Co2GeSi (space group P21)
functional: PBE
ΔEf: -0.37 eV atom⁻¹

AuSbTe2 (space group #160)
functional: PBE+D3(BJ)
remark: doubtful: it includes the strain energy of another functional's geometry
ΔEf: -0.04 eV atom⁻¹

TiMoGe2Si2 (space group C2)
functional: PBEsol
ΔEf: -0.45 eV atom⁻¹

ordered Zr0.5Ti0.5GeSi (space group #22)
functional: rev-vdW-DF2
remark: doubtful: it includes the strain energy of another functional's geometry
ΔEf: -0.47 eV atom⁻¹

Na7W (space group #200)
functional: PET-OMAD-S (machine-learned potential)
ΔEf: 0.90 eV atom⁻¹

HfO2 (space group #61)
functional: SevenNet-l3i5 (machine-learned potential)
ΔEf: -3.55 eV atom⁻¹
experiment: HfO2 (monoclinic, P21/c): formation enthalpy -1144.7 kJ/mol (298 K)

ordered Sn0.5Si0.125Ge0.375 (space group #8)
functional: PET-OMat-S (machine-learned potential)
ΔEf: 0.08 eV atom⁻¹

2H-TaS2
functional: optB86b-vdW
remark: doubtful: it includes the strain energy of another functional's geometry
ΔEf: -1.22 eV atom⁻¹
experiment: formation enthalpy -354 kJ/mol (powder, Kubaschewski's thermochemical tables)

ordered CsSn0.5Ge0.5Br3 (space group #123)
functional: PBE+D3
ΔEf: -1.44 eV atom⁻¹

Si6Sn3Ge2C (space group P3)
functional: PET-MAD-S 1.6 (machine-learned potential)
ΔEf: 0.22 eV atom⁻¹

BaLaBiCl8 (space group #5)
functional: AM05
ΔEf: -1.95 eV atom⁻¹

PbS (space group #186)
functional: LDA
remark: doubtful: it includes the strain energy of another functional's geometry
ΔEf: -0.50 eV atom⁻¹
experiment: PbS (Fm-3m): formation enthalpy -100.4 kJ/mol, or -0.5203 eV/atom (298 K)